Calculated properties

Q: What does PET-MAD-S 1.6 (machine-learned potential) give for Zr$_3$In (I4/mmm, tetragonal) (remark: without LO-TO splitting)?
A: The highest zone-center phonon frequency is 199 cm-1.

Task: estimate the r2SCAN meta-GGA result for AlGaSb$_2$ (R3m, rhombohedral) (remark: without LO-TO splitting).
Answer: highest zone-center phonon frequency 322 cm-1

Task: estimate the PBEsol+D3(BJ) result for Ga$_3$Ca (Pm$\bar{3}$m, cubic) (remark: without LO-TO splitting).
Answer: highest zone-center phonon frequency 252 cm-1

Q: What does r2SCAN meta-GGA give for Pd$_5$V (Cmmm, orthorhombic) (remark: without LO-TO splitting)?
A: The highest zone-center phonon frequency is 221 cm-1.

Q: What does r²SCAN+D3(BJ) give for Sn$_3$ZrS$_8$ (R$\bar{3}$m, rhombohedral) (lattice fixed to that of ZrSn$_3$Se$_8$) (remark: without LO-TO splitting)?
A: The highest zone-center phonon frequency is 313 cm-1.

Task: estimate the WC result for MnGa (Pm-3m) (remark: without LO-TO splitting).
Answer: highest zone-center phonon frequency 257 cm-1

Task: estimate the SevenNet-0 (machine-learned potential) result for Nb$_5$TaAg$_2$O$_{16}$ (P1, triclinic) (remark: without LO-TO splitting).
Answer: highest zone-center phonon frequency 852 cm-1

Q: What does r2SCAN meta-GGA give for OsRb$_2$O$_2$F$_4$ (C2/m, monoclinic) (remark: without LO-TO splitting)?
A: The highest zone-center phonon frequency is 955 cm-1.

Q: What does HSE06 hybrid DFT give for Au$_2$LaCaAs$_2$ (P$\bar{3}$m1, trigonal) (remark: without LO-TO splitting)?
A: The highest zone-center phonon frequency is 192 cm-1.

Q: What does DFT (PBEsol) give for tetragonal PbTiO3 (P4mm) (-1% uniaxial strain along [100]) (remark: without LO-TO splitting)?
A: The highest zone-center phonon frequency is 698 cm-1.
In experiments on unstrained PbTiO3 (tetragonal perovskite, P4mm), the highest zone-centre phonon is 626.8 cm⁻¹ (ceramic, 300 K, unpolarised Raman).

Task: estimate the HSE06 hybrid DFT result for CsCl-type PdLi (+2% biaxial strain parallel to (111)) (remark: without LO-TO splitting).
Answer: highest zone-center phonon frequency 377 cm-1

Q: What does MACE-MPA-0 (machine-learned potential) give for Ni$_4$Hf (I4/m, tetragonal) (remark: without LO-TO splitting)?
A: The highest zone-center phonon frequency is 193 cm-1.

Task: estimate the r2SCAN meta-GGA result for AlB4N5 (I-4m2) (remark: without LO-TO splitting).
Answer: highest zone-center phonon frequency 1213 cm-1

Task: estimate the rVV10 result for tetragonal SnO (-1% [110] uniaxial strain) (remark: without LO-TO splitting).
Answer: highest zone-center phonon frequency 445 cm-1

Q: What does PET-MAD-S 1.6 (machine-learned potential) give for CaLiN (P4$_2$/mmc, tetragonal) (remark: without LO-TO splitting)?
A: The highest zone-center phonon frequency is 739 cm-1.

Task: estimate the DFT (PBEsol) result for BaNi2P2 (I4/mmm) (at 4.5 GPa) (remark: without LO-TO splitting).
Answer: highest zone-center phonon frequency 359 cm-1

Q: What does DFT (PBEsol) give for LiLaSTe (R$\bar{3}$m, rhombohedral) (+0.75% biaxial strain parallel to (10$\bar{1}$0)) (remark: without LO-TO splitting)?
A: The highest zone-center phonon frequency is 303 cm-1.

Task: estimate the HISS result for MgSc2ZrO (P4/mmm) (remark: without LO-TO splitting).
Answer: highest zone-center phonon frequency 454 cm-1

Task: estimate the DFT-LDA result for KCsBr$_2$ (R$\bar{3}$m, rhombohedral) (at 3 GPa) (remark: without LO-TO splitting).
Answer: highest zone-center phonon frequency 163 cm-1

Task: estimate the PET-OMAD-S (machine-learned potential) result for Y2LiSn (P4/mmm) (remark: without LO-TO splitting).
Answer: highest zone-center phonon frequency 340 cm-1

Task: estimate the r2SCAN meta-GGA result for tetragonal perovskite RuSrO$_3$ (I4/mcm, tetragonal) (+0.5% biaxial strain parallel to (110)) (remark: without LO-TO splitting).
Answer: highest zone-center phonon frequency 641 cm-1

Task: estimate the r2SCAN meta-GGA result for CoLuPO (P4/nmm, tetragonal) (+1.5% biaxial strain parallel to (001)) (remark: without LO-TO splitting).
Answer: highest zone-center phonon frequency 553 cm-1

Task: estimate the SevenNet-0+D3(BJ) (machine-learned potential) result for BaS2O6 (R3) (remark: without LO-TO splitting).
Answer: highest zone-center phonon frequency 1134 cm-1

Task: estimate the r2SCAN meta-GGA result for Ga$_2$Ru$_3$Ta (P4/mmm, tetragonal) (remark: without LO-TO splitting).
Answer: highest zone-center phonon frequency 259 cm-1